RuWO4 in Pnc2 by r2SCAN+U -> atomic volume 10.6 A^3/atom
CsTlZnSiTe4 in C2/c, monoclinic, temperature: 300 by r2SCAN -> c-axis phonon thermal conductivity κph at T = 300 K (Boltzmann transport equation, r²SCAN meta-GGA) 0.18 W/(m K)
strontium diiodide in P42/mnm, tetragonal by HSE06 -> atomic volume 49.5 A^3/atom; vs measured: SrI2 (Pbca): volume 41.45 Å³/atom (diffraction)
Ga2Se5 in I4/m by HSE06 -> atomic volume 25.6 A^3/atom
AgZnSe2 in P-4m2, tetragonal by r2SCAN -> photon-energy span of the optically clear window above the lowest-lying plasmon mode 0.00 eV, hyperbolic bandwidth 0.01 eV, metric chroma (C*) 29, CIE L* 30, colour coordinate a* 25, b* (yellowness/blueness) -15
Ba3FeMo2O9 in P4/mmm, tetragonal, wavelength: 555, thickness: 200 by r2SCAN -> smallest principal plasma frequency ħω_p 0.37 eV, intermediate-to-maximum principal plasma frequency ratio 1, photon-energy span of the optically clear window above the lowest-lying plasmon mode 0.88 eV, optical reflectivity at a wavelength of 555 nm 7 %, plasmonic FOM (−Re ε/Im ε) at 555 nm 0.00, CIE L* 32
CaSnSe2 in I41/amd, tetragonal, temperature: 300, bands: hse06, doping: 19 by Boltzmann transport at a constant relaxation time (r2SCAN's bands fitted to HSE06's, with spin-orbit coupling) -> CRTA Seebeck coefficient α at 300 K for 10¹⁹ cm⁻³ electron doping -273 μV K⁻¹, electron conductivity effective mass at 300 K and a carrier concentration of 10¹⁹ cm⁻³ 0.24 m₀, Fermi surface complexity factor at an electron concentration of 10¹⁹ cm⁻³ and 300 K 6.2, power factor S²σ at optimal electron doping at 300 K for a relaxation time of 10 fs 13.6 μW/(cm K²), peak thermoelectric power factor (PF) for electrons along the most favorable axis at 300 K with a constant relaxation time of 10 fs 20.1 μW/(cm K²), best-to-worst-axis S²σ ratio at 300 K, at the electron concentration that maximises the best-axis S²σ 25.6
Ba3Ir in Cmcm by r2SCAN, from the Fermi surface -> r2SCAN mean plasma frequency ωp 2.61 eV
CrFe3Si2 in P-3m1 by r2SCAN -> theoretical smallest direct band-gap energy Eg,dir 0.61 eV
ordered Mg0.2Zn0.8O in Cmc21, orthorhombic by DD-r2SCANH with spin-orbit coupling -> bandgap difference (lowest direct − fundamental, DD-r2SCANH) 0.00 eV
Bi3Rh3O11 in Pmn21, orthorhombic, (014)-oriented surface by r2SCAN -> surface energy σ 0.93 J m⁻²
Al2WSiON4 in P3m1, trigonal by r2SCAN+rVV10 -> atomic volume 9.8 A^3/atom
In4GaN5 in Pna21, (100) surface by r2SCAN+rVV10 -> IP 5.34 eV
B2 CeAl by r2SCAN -> K0 56 GPa
tetragonal silver monoiodide by HSE06 -> theoretical smallest direct band-gap energy Eg,dir 2.38 eV; vs measured: AgI (P63mc): band gap 2.8 eV
La2Cu2In in P4/mbm by linear response in r2SCAN -> λ 0.70
Rb2Si4O9 in P-1, triclinic by r2SCAN -> energy relative to competing phases 23 meV per atom
BeSiF6 in R-3, rhombohedral, (01-12)-oriented surface by r2SCAN -> surface energy σ 0.29 J m⁻²
anatase hafnium(IV) oxide in I41/amd, tetragonal by PBE0 -> net magnetization 0.00 Bohr magnetons per atom
LiVO3 in Pbcn, (110) surface by r2SCAN -> surface energy σ 0.34 J m⁻²
Fe2AlGe2 in P-4c2, (101) surface by r2SCAN -> surface energy σ 1.16 J m⁻²
alpha-sodium tetrathiophosphate, (101)-oriented surface by r2SCAN+rVV10 -> surface energy σ 0.39 J m⁻²
ZnIn2Se3 in P3m1, trigonal by r2SCAN -> formation energy per atom -0.67 eV atom⁻¹
Li2YScCO2 in R3m by r2SCAN -> K0 125 GPa
Ca3GeN3 in R-3, rhombohedral by r2SCAN -> K0 82 GPa
Ge2SiAs in R-3m, rhombohedral by r2SCAN+D4 -> elastic shear modulus 35 GPa, Young modulus 83 GPa
Li5Ti8O16 in P-42m, tetragonal, wavelength: 555, thickness: 200 by r2SCAN, for the best-conducting or the mean polarisation -> first plasmon energy Ep (best-conducting or mean polarisation) 1.95 eV
PbBi6O12 in P-1, triclinic by r2SCAN -> κ_lat along the a axis at 300 K from the phonon Boltzmann equation in r2SCAN 1.36 W/(m K), κL along b at 300 K (r2SCAN, phonon BTE) 1.32 W/(m K), c-axis phonon thermal conductivity κph at T = 300 K (Boltzmann transport equation, r²SCAN meta-GGA) 0.94 W/(m K), Λ50 at 300 K (phonon BTE, r2SCAN) 15.1 nm, directionally averaged lattice thermal conductivity κl at 300 K for a monoisotopic composition (Peierls–Boltzmann equation, r2SCAN) 1.21 W/(m K), τ_4ph⁻¹/τ_tot⁻¹ for heat-carrying modes (r2SCAN-BTE, T = 300 K) 13.2 %
BeSc2Se4 in Pnma, orthorhombic by r2SCAN -> atomic volume 22.6 A^3/atom
β-NaFeO2-type zinc germanium dinitride by HSE06 -> theoretical bandgap 3.21 eV; vs measured: band gap 3.3 eV (orthorhombic, direct)
Pt2HfO6 in P42/mnm, tetragonal, temperature: 300 by Boltzmann equation in r2SCAN -> average κL at 300 K (BTE, r2SCAN) 19.22 W/(m K), κ_lat along the lowest-conductivity axis (T = 300 K, BTE, r²SCAN) 18.53 W/(m K), ratio of maximum to minimum directional lattice thermal conductivity at 300 K from the Boltzmann transport equation with the r2SCAN functional 1.11, mean relative spectral width of the phonon modes at 300 K from Boltzmann transport theory at the r²SCAN level 0.76 %, fractional contribution of intermode tunnelling to κph at T = 300 K from the phonon Boltzmann equation in r2SCAN 1.74 %
Gd2O3 in Ia-3, temperature: 300 by Boltzmann equation in r2SCAN -> mean relative spectral width of the phonon modes at 300 K from Boltzmann transport theory at the r²SCAN level 1.53 %